DFT results

Ag3Co2Cl10 (R-3) | r²SCAN+U | E_f -0.6 eV per atom
LiCr2B3 (P63/mmc) | r2SCAN meta-GGA | volume 8 Å³/atom
barium titanium selenide (Cmc2_1) | r2SCAN meta-GGA | calculated E_gap 0.0 eV [experiment: BaTiSe3 (P31c): band gap = 0.2 eV (lowest absorption edge in polarised infrared transmission)]
C2CsFeO6 (R-3) | r2SCAN meta-GGA | E_f -1.7 eV per atom
KNiS3Ta (Cmcm) | DFT (PBE) | mass per unit volume 5.17 g/cc | decomposition energy (negative if stable) 5 meV atom⁻¹ | cohesive energy (E_coh) 4.82 eV per atom | N(E_F) 0.29 per eV per atom
Cl6CrCs2Li (P-3m1) | r²SCAN+U+rVV10 | net magnetization 0.0 μ_B/atom
AuCl6GaRb2 (Fm-3m) | r²SCAN+rVV10 | net magnetization 0.0 μ_B/atom
AlFe2Re (P4/mmm) | r2SCAN meta-GGA | mass per unit volume 10.49 g/cc | decomposition energy (negative if stable) 68 meV atom⁻¹ | cohesive energy (E_coh) 5.26 eV per atom | N(E_F) 0.24 per eV per atom
CsN2ORe (Pbcm) | r2SCAN meta-GGA | shear modulus μ 12 GPa | E 31 GPa
Fe2HfP2 (I4/mmm) | r2SCAN meta-GGA | E_f -0.7 eV per atom
PdS6Ta2 (C2/m) | DFT (PBEsol) | volume 18 Å³/atom [experiment: volume = 19.25 Å³/atom (diffraction)]
aluminium oxide hydroxide (I2_12_12_1) | DFT (PBE) | net magnetization 0.0 μ_B/atom
Mn3O6V (P-3m1) | r²SCAN+U (remark: the magnetic order is undecided) | maximum magnetic moment on an individual atom 4.06 μ_B | saturation magnetization 0.44 T | absolute DOS spin polarization at E_F 29 % | E(lowest non-FM order) − E(FM) -33 meV per magnetic atom
Pb2MgWO6 (Fm-3m) | HSE06 hybrid DFT | calculated E_g (direct) 3.83 eV
Rb2MnF4 (I4/mmm) | r2SCAN meta-GGA | E_f -3.0 eV per atom
MoN2Br2 (C2/m) | r2SCAN meta-GGA | mass per unit volume 4.13 g/cc | decomposition energy (negative if stable) 52 meV atom⁻¹ | cohesive energy (E_coh) 4.03 eV per atom | N(E_F) 0.30 per eV per atom
FeSiW (Pnma) | r2SCAN meta-GGA | mass per unit volume 11.90 g/cc | cohesive energy (E_coh) 5.93 eV per atom | N(E_F) 0.28 per eV per atom
Ag2RbS4Sb (I-42m) | HSE06 hybrid DFT | calculated E_g (direct) 2.35 eV
SrCaMn2O6 (C2221) | r²SCAN+U | E_f -2.5 eV per atom
Ba2CdO6Te (Fm-3m) | r2SCAN meta-GGA | mass per unit volume 6.91 g/cc | decomposition energy (negative if stable) -67 meV atom⁻¹ | cohesive energy (E_coh) 4.62 eV per atom
FeGaMnO4 (Cm) | r²SCAN+U | mass per unit volume 5.31 g/cc | decomposition energy (negative if stable) 54 meV atom⁻¹
Te4V3 (C2/m) | DFT (PBE) | E_f -0.3 eV per atom
PaRb2Se6Ta (P6_3mc) | r²SCAN+rVV10 | net magnetization 0.0 μ_B/atom
KCa(OH)3 (R3c) | r²SCAN+rVV10 | E_f -1.8 eV per atom
O13Th2V4 (I4/mmm) | r2SCAN meta-GGA | mass per unit volume 6.37 g/cc | decomposition energy (negative if stable) 88 meV atom⁻¹ | cohesive energy (E_coh) 6.56 eV per atom | N(E_F) 0.24 per eV per atom
Li2N3 (Pm-3) | r2SCAN meta-GGA | E_f -0.1 eV per atom
FeOs (Pm-3m) | r2SCAN meta-GGA | mass per unit volume 15.78 g/cc | cohesive energy (E_coh) 6.26 eV per atom | N(E_F) 0.757 per eV per atom
Ge2N3Na (Cc) | r2SCAN meta-GGA | net magnetization 0.0 μ_B/atom
O3PbV (P4/nmm) | r2SCAN meta-GGA (remark: the magnetic order is undecided) | maximum magnetic moment on an individual atom 0.70 μ_B | saturation magnetization 0.00 T | absolute DOS spin polarization at E_F 0.0 % | E(lowest non-FM order) − E(FM) -3 meV per magnetic atom
Br6Cr3FTe (P3m1) | r²SCAN+rVV10 | calculated E_gap 1.5 eV
zirconium(II) iodide (P-1) | r²SCAN+D3 | volume 33 Å³/atom [experiment: ZrI2 (P21/m): volume = 31.61 Å³/atom (diffraction)]
WB6 (Pm-3m) | r2SCAN meta-GGA | mass per unit volume 6.07 g/cc | decomposition energy (negative if stable) 1011 meV atom⁻¹ | cohesive energy (E_coh) 5.61 eV per atom | N(E_F) 0.23 per eV per atom